First-principles data

| Formula | Symmetry | System | Functional | Remark | Average volume per atom [Å^3/atom] | measured |
|---|---|---|---|---|---|---|
| GeSi | P-6m2 | under biaxial strain of -1% in the (10-10) plane | MACE-MPA-0 (machine-learned potential) | - | 21.6 | - |
| Ba2IrO6Ta | P4/mmm | under biaxial strain of +3% in the (001) plane | CHGNet 0.3.0 (machine-learned potential) | - | 14.6 | - |
| CuTi | P-6m2 | - | EAM (force field) | doubtful: it relaxed to a cell whose proportions differ from the given one's by over 8% | 15.1 | CuTi (P4/mmm): volume 14.08 Å³/atom (diffraction) |
| NiPt | P3m1 | -0.8% biaxial strain in the (11-20) plane | GGA-PBE | - | 13.5 | - |
| wurtzite indium antimonide | - | - | MACE-MPA-0 (machine-learned potential) | - | 36.1 | InSb (F-43m): volume 33.98 Å³/atom (diffraction) |
| AgCl6Li5 | C2/m | - | DFT-LDA | - | 16.2 | - |
| GaLu3O6 | R3 | - | r²SCAN | - | 12.5 | - |
| As2Ga3P | Imm2 | uniaxial strain ∥ [001]: -0.75% | PET-OMAD-S (machine-learned potential) | - | 21.7 | - |